Computed values

| Compound | Symmetry | Case | experiment | Functional | Remark | Result |
|---|---|---|---|---|---|---|
| TaTiSi2 | - | (100) film, about 7 Å thick (on the ordered crystal's own axes) | - | SCAN | - | work function Φ 4.15 eV |
| AlIn4P2As3(100) slab | I-4m2 | thickness t = 8.4 Å | - | PBEsol | - | surface formation energy 0.64 J m-2 |
| Al2In | P-3m1 | - | - | LDA | - | V/N 19.0 Å^3/atom |
| zinc blende calcium sulphide | - | substitutional P impurity at the S site, sublattice concentration 1/16 | undoped CaS (Fm-3m): band gap 4.43 eV (roughly, an indirect gap between Γ and X, at an unstated temperature) | PBE+D3(BJ) | - | calculated largest E_g near the Fermi energy 2.567 eV; calculated HOMO-LUMO gap 0.000 eV |
| orthorhombic nickel monosilicide | Pnma | substitutional Ti impurity at the Ni site, sublattice concentration 1/16 | - | r²SCAN | - | N(E) within ~0.4 eV of E_F 0.348 states/eV per atom |
| rock salt lead(II) telluride(001) slab | - | thickness t = 6.4 Å | bulk PbTe (Fm-3m): band gap 0.31 eV (direct) | PBE | - | calculated energy band gap 1.19 eV |
| AuRb3O2 | R-3c | substitutional Zn impurity at the Au site, sublattice concentration 1/4 | - | PBE | - | lattice parameter a 8.484 Å; unit-cell parameter c 15.58 Å; ⟨d⟩ from the doped site to its 2 NNs 1.819 Å; ΔV/V (per-atom volumes) 2.539 % |
| CdBaPF(100) slab | P4/nmm | thickness t = 8.6 Å | - | BLYP | - | ionization potential (IP) 3.17 eV |
| InNi4Sb | P-6m2 | - | - | PET-OMat-S (machine-learned potential) | - | V/N 14.0 Å^3/atom |
| Al4TeSSe2 | P3m1 | - | - | r2SCAN+D4 | - | direction-averaged optical dielectric constant 6.097 |
| GeO2 | - | (001) film, about 9 Å thick, with S for the outermost O | - | PBE | - | N(E) within ~0.2 eV of E_F 0.082 states/eV per atom |
| Ga4InP2Sb3 | Imm2 | - | - | PET-MAD-S 1.6 (machine-learned potential) | - | V/N 26.2 Å^3/atom |
| CaFCl | - | neutral Ca vacancy (next to 6 Cl) in a sheet, 36-atom supercell | - | PBE+D3 | - | total spin magnetic moment of the cell 0.000 μB; highest spin moment of any atom 0.000 μB |
| In3Ag2 | - | film with its surfaces parallel to the (0001) planes, ca. 12 Å thick, outermost indium exchanged for antimony | - | WC | doubtful | N(E) within ~0.2 eV of E_F 0.456 states/eV per atom |
| B1 lanthanum monoselenide(110) slab | - | thickness t = 10.6 Å | - | rev-vdW-DF2 | doubtful: it includes the strain energy of another functional's geometry | surface formation energy 1.10 J m-2 |
| TiNiSi2 | Pmmm | Zn substituting for Ni, 1 in 8 | - | LDA | doubtful: it includes the strain energy of another functional's geometry | ΔE_sub 0.79 eV |
| Al2BaP2 | P6_3/mmc | - | - | PBE | - | bulk modulus B 59 GPa |
| IrSbS(100) slab | Pmn2_1 | thickness t = 9.6 Å | - | rev-vdW-DF2 | - | work function Φ 5.24 eV |
| GeSi3O8 | Cmmm | substitutional N impurity at the O site (site 3 of 3), 6.25% N doping | - | PBE | - | total spin magnetic moment of the cell 1 μB; highest spin moment of any atom 0.296 μB |
| InBTeF4 | F-43m | substitutional Br impurity at the Te site, sublattice concentration 1/4 | - | PBE | - | lattice parameter a 7.720 Å; ⟨d⟩ from the doped site to its 20 NNs 3.281 Å; ΔV/V (per-atom volumes) -0.128 % |
| Ti3NbC4 | R-3m | neutral C vacancy (next to 3 Nb and 3 Ti), 32-atom supercell | - | LDA | - | average outward displacement of the defect's nearest neighbors 0.063 Å; maximum host-atom displacement Δr_max 0.070 Å |
| Mg2SnSiN4 | I-4 | (100) surface, 9.5 Å film | - | PET-MAD-S 1.6 (machine-learned potential) | - | surface formation energy 3.14 J m-2 |
| Sn2SiGe3 | Cm | - | - | PET-MAD-S 1.6 (machine-learned potential) | - | E_f 0.06 eV/atom |
| SiGe | Iba2 | substitutional As impurity at the Si site, 12.5% As doping | - | PBEsol | - | N(E) within ~0.4 eV of E_F 0.264 states/eV per atom |